DFT results

Cu2CdSnTe4 (#39)
functional: DFT-PBEsol
remark: doubtful: it relaxed to a cell whose proportions differ from the given one's by over 8%
formation energy per atom: -0.1 eV per atom

HgMn2GeO6 (#146)
functional: DFT-PBEsol
remark: doubtful: the gap is so narrow that the bands may be inverted
me*: 0.41 m₀

BaPt2As (I-42d)
functional: DFT (r2SCAN)
cell parameter a: 5.230 Å
length of lattice vector c: 16.17 Å
crystallographic density Dx: 9.047 g/cm3
mean nearest-neighbour (NN) spacing: 2.679 Å

TiNi5 (#65)
functional: r2SCAN+rVV10
calculated band gap Eg: 0.0 eV

TaMo2 (#227), on the lattice of TaV2
functional: PBEsol+DMFT
largest screened d-shell local moment in the paramagnetic phase: 0.089 μ_B
largest instantaneous d-shell magnetic moment: 1.726 μ_B
quasiparticle mass enhancement: 1.057

CuMoFe2Pt4 (#123)
functional: DFT-PBEsol
magnetic moment per atom: 0.8 μB/atom

double perovskite Sr2CuWO6, -0.75% biaxial strain in the (100) plane
functional: DFT (r2SCAN)
length of lattice vector c: 8.540 Å
crystallographic density Dx: 6.960 g/cm3
mean nearest-neighbour (NN) spacing: 2.066 Å
minimum first-shell coordination distance d_min of Sr: 2.622 Å
longest center-to-vertex distance in the Sr coordination polyhedron: 2.717 Å
εzz (z normal to the (100) plane): 0.567 %
measured: unstrained Sr2CuWO6 (I4/m): a = 5.417, c = 8.398 Å (diffraction)

NbIr (#62)
functional: PET-OMat-S (machine-learned potential)
formation energy per atom: -0.5 eV per atom